First-principles data

Within DFT-r2SCAN, RbK2Cl3 (No. 164) is found to have a calculated band gap of 5.7 eV.

Bi2In2SO5 (P1) was studied in GW (G0W0 from r2SCAN), where its calculated band gap equals 2.3 eV.

AlB2-type TaB2 (P6/mmm) was studied in AM05, where its calculated band gap equals 0.0 eV. As measured, it has a band gap of 0 eV (metallic, no gap).

monoclinic wolframite scandium niobate (+2% uniaxial strain along [001], other dimensions held) was studied in DFT-HSE06, where its calculated band gap equals 5.1 eV. Experiment gives unstrained ScNbO4 (monoclinic wolframite-type, P2/c) a band gap of 4.8 eV (powder, UV-vis diffuse reflectance).

Within BLYP, W6SiAs (No. 200) is found to have a calculated band gap of 0.0 eV.

delta-AuSn (P63/mmc) was studied in TASK, where its calculated band gap equals 0.0 eV. As measured, it has a band gap of 0 eV (B8_1, a metal, no gap).

Within r2SCAN0+SOC, Ca2MgNP (No. 123) is found to have a calculated band gap of 1.2 eV.

Within DFT-HSE06, PbS2 (Pnnm) is found to have a calculated band gap of 1.2 eV.

ordered LiAgSe0.5S0.5 (No. 6) was studied in DFT-HSE06, where its calculated band gap equals 1.7 eV.

Within HSE06+D3(BJ), PtPdSe4 (No. 12) (+1.5% biaxial strain in the (100) plane) is found to have a calculated band gap of 0.0 eV.

Within DFT-PBEsol, W2Si (No. 164) is found to have a calculated band gap of 0.0 eV.

LiScTe2 (No. 166) was studied in DFT-HSE06, where its calculated band gap equals 1.3 eV.